First-principles data

1. Zr5Te4 (#87): r2SCAN ΔEf -0.96 eV/atom
2. ZnGa2SiN4 (Pmn21): r2SCAN mean atomic volume 10.8 Å³ per atom
3. Ga2BiLaO6 (#36): DD-RSH-CAM with spin-orbit coupling calculated energy by which the lowest direct gap exceeds the band gap with the DD-RSH-CAM functional 0.23 eV
4. NbTeSeBr2 (#2): r2SCAN+D4 bulk elastic modulus 23 GPa
5. silicon monophosphide (#83): HSE06 calculated lowest direct bandgap 2.08 eV; vs experiment: SiP (Cmc21): band gap = 1.71 eV
6. Ni2NbIn (Fm-3m): r2SCAN mean atomic volume 14.5 Å³ per atom
7. Cd7PdP16 (#1): r2SCANh bandgap calculated with spin–orbit coupling (SOC) 0.65 eV, calculated density 4.25 g/cm3, energy relative to the most stable decomposition products 73 meV per atom
8. AlBeNiCo (#216): r2SCAN maximum atomic magnetic moment μ_max 0.97 Bohr magnetons, net magnetization 0.00 T, absolute DOS spin polarization at EF 0.00 %, energy gain of the FM state over the most stable alternative spin configuration -70 meV per magnetic atom
9. Ta2ScC3 (#71): r2SCAN bulk elastic modulus 282 GPa
10. RhBa2H6 (#139): r2SCAN calculated density 4.93 g/cm3, energy relative to the most stable decomposition products 24 meV per atom, cohesive energy Ec 3.24 eV/atom, DOS(EF) 0.08 per eV per atom
11. titanium(IV) oxide (#12): r2SCAN shear modulus 68 GPa, E 181 GPa; vs experiment: TiO2 (phase not stated): shear modulus = 111.5 GPa (ceramic, pore-free); TiO2 (rutile, P42/mnm): Young's modulus = 293 GPa (isotropic average)
12. Sr7Ag2O12 (R32): r2SCAN calculated Eg 1.20 eV
13. HfVN2 (I41/amd): r2SCAN calculated density 10.02 g/cm3, cohesive energy Ec 6.80 eV/atom
14. GaFe4Ge (#189): r2SCAN ΔEf 0.11 eV/atom
15. WLaCaLiO6 (#4), (10-1) surface plane: r2SCAN (remark: perhaps lowered by a distortion) E_surf 0.99 J/m²
16. InBe2LiTe4 (#121): r2SCAN+rVV10 magnetization M 0.00 μ_B/atom
17. ilmenite-type zinc metagermanate: r2SCANh calculated lowest direct bandgap 4.45 eV, calculated density 6.32 g/cm3, energy relative to the most stable decomposition products 17 meV per atom
18. calcium monoaluminate (#11): HSE06 mean atomic volume 10.1 Å³ per atom; vs experiment: CaAl2O4 (P21/c): volume = 12.73 Å³/atom (diffraction)
19. Sc2S3-type lutetium sesquiselenide: r2SCAN ΔEf -2.10 eV/atom
20. AuPd2Ti3BN2 (#156): r2SCAN calculated density 9.16 g/cm3, energy relative to the most stable decomposition products 98 meV per atom, cohesive energy Ec 5.71 eV/atom, DOS(EF) 0.41 per eV per atom
21. tantalum dioxide fluoride (#155): r2SCAN shear modulus 70 GPa, E 173 GPa
22. Ta6Ca2C7 (#164): r2SCAN calculated Eg 0.00 eV
23. Zr2KO2N (#164): r2SCAN calculated density 5.49 g/cm3, energy relative to the most stable decomposition products 60 meV per atom, cohesive energy Ec 6.25 eV/atom, DOS(EF) 0.23 per eV per atom
24. InCdAsTe (#31), V_{Cd}: r2SCAN+rVV10, against HSE06's band edges distance of the deepest charge transition level from the closer band edge 0.38 eV